Simulation summary

According to HSE, rhombohedral vanadium molybdenum oxide V3MoO6 [R32] has a theoretical band gap of 0.65 eV.

According to HSE06+D3, tetragonal ZnYAsO [P4/nmm] has a theoretical band gap of 1.84 eV. Experiment gives it a band gap of 1.9 eV (optical).